Calculated properties

DFT (PBEsol) predicts that B2 MnNi (space group Pm-3m) (+2.4% biaxial strain in the (110) plane, other dimensions held) (remark: not the ground state) has an electronic density of states near the Fermi level (within about 0.4 eV) of 0.825 states/eV per atom and a largest local magnetic moment (spin contribution) of 3.434 Bohr magnetons.
DFT (PBEsol) predicts that Rb2SeCl3I3 (space group R3m) has a directionally averaged hole effective mass (harmonic mean) of 0.869 m₀.
PBE+D3(BJ) gives H2TaNbO6 (space group R3) (remark: doubtful) a directionally averaged hole effective mass (harmonic mean) of 2.148 m₀.
DFT (r2SCAN) predicts that Y3Mn2Bi3O14 (space group R-3m) has a magnetization M of 0.01 Bohr magnetons per atom.
SevenNet-0 (machine-learned potential) gives LaYTi2O6 (space group Fm-3m) a cell volume per atom of 12.1 Å3/atom.
DFT (PBEsol) predicts that rock salt TaN has a mean Fermi velocity ⟨v_F⟩ of 10.34 10⁵ m/s.
DFT-LDA gives Fe2CoNi (space group P-6m2) an electronic density of states near the Fermi level (within about 0.2 eV) of 1.701 states/eV per atom, a mean Fermi velocity ⟨v_F⟩ of 2.089 10⁵ m/s, a spin polarisation near the Fermi level of 25.98 % and a largest local magnetic moment (spin contribution) of 1.711 Bohr magnetons.
AM05 gives V2H (space group C2/m) (+3% biaxial strain in the (001) plane) an electronic density of states near the Fermi level (within about 0.2 eV) of 0.712 states/eV per atom and a mean Fermi velocity ⟨v_F⟩ of 3.375 10⁵ m/s.
DFT-LDA gives Hg2MgTe3 (space group Imm2) (remark: doubtful: it includes the strain energy of another functional's geometry) a ΔH_f of -0.33 eV atom⁻¹.
DFT-LDA gives a 2D sheet of GeSe (+2% biaxial strain in its plane) a lowest ω_opt(Γ) (< 0 if imaginary) of 76.25 cm-1.
DFT (PBEsol) gives Pd8Ge3Si (space group Pmm2) a cell volume per atom of 14.4 Å3/atom.
LDA (VWN) gives Ni2CuAl2 (space group P3m1) a calculated VBM–CBM gap of 0.00 eV.
PET-MAD-S 1.6 (machine-learned potential) gives CoBiTe (space group P2/m) (+2.4% uniaxial strain along [100]) a cell volume per atom of 22.5 Å3/atom.
DFT (PBEsol) predicts that Gd2TiN3 (space group Immm) (+2% biaxial strain in the (100) plane) has an electronic density of states near the Fermi level (within about 0.2 eV) of 0.296 states/eV per atom, a spin polarisation near the Fermi level of -28.62 %, a largest local magnetic moment (spin contribution) of 6.765 Bohr magnetons, a strain energy E_s of 11.91 meV per atom and a half-trace of the in-plane stress tensor (compression negative) of 7.435 GPa.
PET-MAD-S 1.6 (machine-learned potential) predicts that Ga2AlBP4 (space group Pm) (-3% biaxial strain in the (001) plane) has a strain energy E_s of 22.69 meV per atom and a half-trace of the in-plane stress tensor (compression negative) of -6.998 GPa.
PBEsol+U predicts that Cu2GaAlO4 (space group P-3m1) has a cell volume per atom of 10.6 Å3/atom.
DFT (PBE) predicts that TiPdGe2 (space group Pmn21) has a ΔH_f of -0.37 eV atom⁻¹.
MACE-MPA-0 (machine-learned potential) predicts that NaAu3Se2 (space group P-3m1) has an elastic constant C11 of 19.29 GPa, an elastic constant C12 of 23.33 GPa, an elastic constant C13 of 12.89 GPa, an elastic constant C33 of 18.38 GPa and an elastic constant C44 of 8.35 GPa.
PET-OMat-S (machine-learned potential) predicts that ordered AlP0.25As0.75 (space group P-43m) (-1% uniaxial strain along [001]) has a cell volume per atom of 22.8 Å3/atom.
DFT-LDA gives cubic Ti2C (-2% biaxial strain in the (001) plane) an electronic density of states near the Fermi level (within about 0.4 eV) of 0.556 states/eV per atom.
PW91 predicts that TiTa2Si6 (space group C222) (remark: doubtful: it includes the strain energy of another functional's geometry) has a ΔH_f of -0.47 eV atom⁻¹.
PBE+D3(BJ) predicts that MoReS3Te (space group P3m1) has a cell parameter a of 3.288 Å, a length of lattice vector c of 12.21 Å, a density ρ of 7.345 g/cm³ and a mean distance to the closest neighbouring atom of 2.451 Å.
DFT (PBEsol) gives Cs2HgSe (space group P4/mmm) (P4/mmm order with 33% unlike pairs) a cell volume per atom of 38.6 Å3/atom.
DFT (PBEsol) predicts that EuPd2Sn2 (space group P4/nmm) has a cell parameter a of 4.536 Å, a length of lattice vector c of 10.69 Å, a density ρ of 9.092 g/cm³, a mean distance to the closest neighbouring atom of 2.786 Å, a shortest Eu–neighbor distance in the first coordination shell of 3.452 Å and a longest Eu–X distance (X = first-shell neighbor) of 3.541 Å. When it is measured, a = 4.624, c = 10.458 Å (single crystal, single-crystal X-ray diffraction).